When delta-Ga2O3 (P = 3 GPa) is calculated with r2SCAN meta-GGA, the unit-cell parameter a is 9.222 Å, the calculated density is 6.350 g/cm3, the mean nearest-neighbour distance is 1.929 Å, the shortest O–neighbor distance in the first coordination shell is 1.924 Å, the distance from O to its farthest first-shell neighbor is 2.032 Å and the volume strain εV is -1.353 %. When Ga2O3 (Ia-3) is measured, a = 9.255 Å (film, X-ray diffraction). When Ga2O3 (corundum, R-3c) at ambient pressure is measured, the density is 6.44 g/cm³ (calculated from unit cell). When Al2S2ClBr (space group Cm) ((010) in-plane biaxial strain of +2.4%) is calculated with HSE06+D3 (remark: without LO-TO splitting), the highest phonon wavenumber at q = 0 (without LO–TO splitting) is 575 cm^-1. We ran DFT-LDA on laitakarite (Bi4Se2S) (P = 1.5 GPa) and found that its atomic volume is 27 Å^3/atom. When AlGaIn2As4 (space group P-4m2) is calculated with r2SCAN+rVV10 (remark: doubtful: it includes the strain energy of another functional's geometry), the E_f is -0.4 eV per atom.